Calculated properties

When PdAu₂ [I4₁/amd] is calculated with DFT (r2SCAN), the ρ is 16.70 g/cc, the E_hull (compound itself excluded from the hull) is 2 meV per atom, the atomization energy per atom is 3.75 eV/atom and the DOS(EF) is 0.32 per eV per atom. When CsAuF₂ [P4/mmm] is calculated with DFT (r2SCAN), the theoretical electronic band gap is 2.98 eV. When ScAl₂B₆ [P6/mmm] (wavelength: 555, thickness: 10) is calculated with DFT (PBEsol), the CIELAB yellow-blue coordinate b* is 1, the chroma is 10, the integrated solar absorptance A_sol of an optically flat surface is 45 %, the light transmittance τv of a layer of thickness 10 nm under daylight illumination is 52 %, the width of the photon-energy range with indefinite permittivity is 0.00 eV and the reflectance contrast between polarisations at 555 nm is 16 points. We ran DFT (r2SCAN) on ScNbC₂ [R-3m] and found that its ρ is 5.71 g/cc, its E_hull (compound itself excluded from the hull) is -39 meV per atom, its atomization energy per atom is 7.17 eV/atom and its DOS(EF) is 0.13 per eV per atom. When CsBi₂Br₇ [P-1] is calculated with hybrid DFT (HSE06), the theoretical electronic band gap is 3.67 eV. When PaUCo₂ [Pmma] is calculated with r2SCAN, from the Fermi surface, the mean free-carrier plasma frequency ωpl is 4.28 eV. We ran DFT (PBEsol) on SmBiV₂O₈ [I-4m2] and found that its formation energy from the elements is -2.54 eV/atom. We ran linear response in PBEsol on YbZr₃Ag₂ [P4/mmm] and found that its electron-phonon mass enhancement parameter λ is 0.61. We ran PBEsol, harmonic on SrIn3Ge [I4mm] (element: Sr) and found that its lowest zone-centre optic phonon wavenumber calculated with PBEsol (negative when imaginary) is 27 1/cm, its highest Γ-point phonon frequency without LO-TO splitting (PBEsol) is 200 1/cm, its PBEsol-calculated frequency of the lowest-lying cell-doubling phonon (negative for an unstable mode) is 27 1/cm, its PBEsol frequency of the most unstable phonon mode (negative, or 0 if no mode is unstable) is 0 1/cm, its maximum phonon frequency (PBEsol) is 201 1/cm and its centroid of the PBEsol phonon density of states is 92 1/cm. When Ge₂Te₃Br₄ [P-3m1] is calculated with r2SCAN+D4, the ρ is 4.91 g/cc and the E_hull (compound itself excluded from the hull) is 73 meV per atom. We ran hybrid DFT (HSE06) on TlAsTe₂ [P2₁] and found that its theoretical smallest direct gap is 0.47 eV. We ran r2SCAN, averaged at 300 K on Sr₃SiO₅ [P4/ncc] and found that its mean hole effective mass mh* is 2.21 m0. We ran DFT (r2SCAN) on LaCuZnP₂ [P3m1] and found that its ρ is 5.66 g/cc, its E_hull (compound itself excluded from the hull) is -32 meV per atom and its atomization energy per atom is 4.13 eV/atom. When ZnAl₂O₄ spinel is calculated with DFT (r2SCAN), the net spin moment is 0.00 μB per atom. When Ge₂SCl₂ [Cmcm] is calculated with DFT (r2SCAN), the ρ is 2.75 g/cc, the E_hull (compound itself excluded from the hull) is 28 meV per atom and the atomization energy per atom is 3.30 eV/atom. When CrSnSe₂ [Cmcm] is calculated with r2SCAN+rVV10, the net spin moment is 0.00 μB per atom. When Na2SnS3 [C2/c] is calculated with DFT (r2SCAN) (remark: without LO-TO splitting), the ω_max(Γ) is 328 1/cm. When Rh₃Pd₃AsTe₂ [P-62m] is calculated with DFT (PBE), the net spin moment is 0.00 μB per atom. We ran DFT (PBEsol) on Chevrel phase LiMo₆S₈ (wavelength: 555, thickness: 200) and found that its smallest principal plasma frequency ħω_p is 1.71 eV, its intermediate principal plasma energy normalized to the largest is 0.88, its reflectivity at 555 nm is 42 %, its plasmonic figure of merit −ε′/ε″ at 555 nm is 0.00, its L* colour parameter is 71 and its a* (CIE 1976 L*a*b*) is 0.00. When BaCdGeS4 [I-4] is calculated with DFT (r2SCAN), the ρ is 3.98 g/cc, the E_hull (compound itself excluded from the hull) is 31 meV per atom and the atomization energy per atom is 3.86 eV/atom. Experiment gives BaCdGeS4 (orthorhombic, Fdd2) a density of 3.96 g/cm³ (directly measured). When NbZn₂Al [P4/mmm] is calculated with r2SCAN, for the best-conducting or the mean polarisation (remark: above a zero of ε1 at 1.16 eV that is too damped to count), the energy of the first plasmon for the polarisation of highest conductivity or averaged over polarisations is 16.62 eV. When famatinite-type Cu₃SbSe₄ is calculated with DFT (r2SCAN), the formation energy from the elements is -0.23 eV/atom. Measurements on it find a formation enthalpy of -178 kJ/mol (at 298 K, by electromotive force measurements). We ran DFT (r2SCAN) on CaNi₂Ge₂ [I4/mmm] and found that its width of the photon-energy range with indefinite permittivity is 0.00 eV, its chroma is 6, its L* colour parameter is 68, its a* (CIE 1976 L*a*b*) is 5, its smallest principal plasma frequency ħω_p is 5.30 eV and its plasmonic figure of merit −ε′/ε″ at 633 nm is 0.20. We ran DFT (r2SCAN) on Ruddlesden–Popper Na₂La₂Ti₃O₁₀ and found that its theoretical electronic band gap is 2.59 eV. When Na2La2Ti3O10 (I4/mmm) is measured, the band gap is 3.5 eV (powder). We ran r2SCAN+rVV10, averaged at 300 K on Ca3MgSi2 [Pmc21] and found that its mean hole effective mass mh* is 0.38 m0. When Ca₄GeS₅ [P2₁/m] is calculated with r2SCAN+rVV10, the average volume per atom is 23.8 Å³ per atom. We ran hybrid DFT (HSE06) on K₃Na(S₂O₃)₂ [P-3m1] and found that its electronic part of the relative permittivity (εel) is 2.34, its lowest zone-center optical phonon frequency is -55 1/cm and its max. Gamma-point phonon frequency (incl. LO/TO splitting) is 1195 1/cm. When KPbBi [P-6m2] is calculated with r2SCAN with spin-orbit coupling, the average spin splitting at the Fermi level (r2SCAN) is 125 meV. When ScAu2 [I4/mmm] is calculated with DFT (r2SCAN), the ρ is 13.25 g/cc, the E_hull (compound itself excluded from the hull) is -94 meV per atom and the DOS(EF) is 0.34 per eV per atom. We ran DFT (PBEsol) on BaZn₂Si₂ [I4/mmm] and found that its net spin moment is 0.00 μB per atom. When Mg₃InSb₃ [C222₁] is calculated with DFT (r2SCAN), the average volume per atom is 31.2 Å³ per atom. When Ca₃Rh₂O₆ [C2/m] is calculated with hybrid DFT (HSE06), the theoretical electronic band gap is 3.31 eV.